First-principles data

Formula & Space group & System & Theory & Remark & Result & experiment \\
\hline
Sn$_6$SiC & P3m1, No. 156 & (0001)-plane biaxial strain: +0.75% & GFN1-xTB (tight binding) & - & volume per atom 26.6 Å³ per atom & - \\
Y3O4Br & P4/mmm & - & rMS-RPBEl & - & volume per atom 17.9 Å³ per atom & - \\
LaGaOSeS & P2$_1$/m, No. 11 & - & HSE06 & - & electron band mass 0.55 m₀ & - \\
B2 ScIr & Pm$\bar{3}$m, No. 221 & - & PBEsol & - & B$_0$ 184 GPa & - \\
K$_2$OsO$_2$Br$_4$ & I4/mmm, No. 139 & - & LDA & - & volume per atom 23.9 Å³ per atom & - \\
ZrSi$_5$N$_8$ & R$\bar{3}$m, No. 166 & - & AM05 & - & electron band mass 0.47 m₀ & - \\
As$_2$S$_2$Se & R$\bar{3}$m, No. 166 & - & HSE06+D3 & - & theoretical minimum vertical band gap 1.456 eV & - \\
ordered Rb$_{0.5}$K$_{0.25}$Na$_{0.25}$AuSe$_{0.5}$S$_{0.5}$ & Imm2, No. 44 & - & PBEsol & - & mean high-frequency relative permittivity 5.082; zero-frequency electronic refractive index (directional average) 2.254 & - \\
LaZr$_3$N$_4$ & Pm$\bar{3}$m, No. 221 & - & r2SCAN & without LO-TO splitting & top zone-centre optical mode 564 cm^-1 & - \\
AgBS2 & I-42d & - & mTASK & doubtful & m$_h$* (harmonic average over directions) 0.846 m₀ & - \\
La$_2$Zn$_2$AsSbO$_2$ & P4mm, No. 99 & (001)-plane biaxial strain: +1.6% & r²SCANh & - & theoretical band gap 0.94 eV & - \\
BaZrS$_3$ & Cmmm, No. 65 & - & r2SCAN & - & theoretical minimum vertical band gap 0.986 eV & BaZrS3 (perovskite, Pnma): band gap 1.73 eV (direct, UV-Vis and photoluminescence) \\
Mg$_3$Zn$_3$S$_2$Se$_4$ & Cm, No. 8 & uniaxially strained by -1% along [010] & PBEsol & - & frequency of the lowest Γ-point optical mode (negative values denote imaginary frequencies) 49.00 cm^-1 & - \\
Ti$_3$Ru & Immm, No. 71 & - & MACE-MPA-0 (machine-learned potential) & without LO-TO splitting & top zone-centre optical mode 219 cm^-1 & - \\
SrBaAgBi & F$\bar{4}$3m, No. 216 & - & PET-OMAD-S (machine-learned potential) & without LO-TO splitting & top zone-centre optical mode 97 cm^-1 & - \\
L12 TiPd$_3$ & Pm$\bar{3}$m, No. 221 & - & SevenNet-l3i5 (machine-learned potential) & - & frequency of the lowest Γ-point optical mode (negative values denote imaginary frequencies) 48.81 cm^-1 & - \\
ZrNi6Si4 & P-6m2 & - & PET-OMat-S (machine-learned potential) & without LO-TO splitting & top zone-centre optical mode 417 cm^-1 & - \\
Cd$_2$HfSnO$_6$ & R3, No. 146 & (0001)-plane biaxial strain: -1.5% & HSE06 & - & theoretical band gap 3.71 eV & - \\
LaSc3S4 & Pm-3m & - & r2SCAN & - & volume per atom 20.2 Å³ per atom & - \\
TaW$_3$Ru$_2$ & Cmmm, No. 65 & - & PET-OMat-S (machine-learned potential) & - & enthalpy of formation 0.05 eV atom⁻¹ & - \\
CsScO$_2$ & P6$_3$/mmc, No. 194 & - & r2SCAN & - & volume per atom 16.3 Å³ per atom & - \\
rock-salt TiC & Fm-3m & - & r2SCAN & - & volume per atom 10.2 Å³ per atom & volume 10.13 Å³/atom (diffraction) \\
ordered W$_{0.5}$Mo$_{1.5}$Ta & Cmm2, No. 35 & - & EAM (force field) & - & volume per atom 16.4 Å³ per atom & - \\
NaHBrI & Pm & - & HSE06 & - & theoretical band gap 4.42 eV & - \\
Hf2GaN & R3m & - & optB88-vdW & - & enthalpy of formation -1.21 eV atom⁻¹ & - \\
Mg2HgZn2S5 & R3m & - & PBEsol+U & - & theoretical band gap 1.14 eV & - \\
Ag$_2$HgGeTe$_4$ & I$\bar{4}$, No. 82 & - & MACE-MPA-0 (machine-learned potential) & - & enthalpy of formation -0.14 eV atom⁻¹ & - \\
VGe$_2$ & P6$_2$22, No. 180 & - & r2SCAN & - & theoretical density 7.534 g/cm³; average nearest-neighbor distance 2.584 angstrom; lattice constant a 4.778 angstrom; c lattice constant 6.562 angstrom; average of the 10 shortest interatomic distances from the V site 2.690 angstrom & a = 4.806, c = 6.634 Å (C40 (CrSi2 type), metastable, synthesized at high pressure, X-ray powder diffraction) \\
Cd4Cu4As3P & I4mm & on the lattice of Mg4Cu4As3P & r2SCAN & - & theoretical band gap 0.00 eV & - \\
Ti$_2$AuAg$_3$ & P4mm, No. 99 & with the lattice vectors of Sc$_2$AuAg$_3$ & AM05 & - & magnetization M 0.15 μB/atom & - \\
TaPt & Cmcm, No. 63 & (010)-plane biaxial strain: -3% & r2SCAN & - & longest Ta–X distance (X = first-shell neighbor) 2.878 angstrom; out-of-plane strain ε$_⊥$ for the (010) orientation 3.036 % & - \\
ordered CdSn$_{0.5}$Si$_{0.5}$N$_2$ & I$\bar{4}$, No. 82 & with the lattice vectors of Zn$_2$SnSiN$_4$ & mBEEF & - & theoretical minimum vertical band gap 1.828 eV & - \\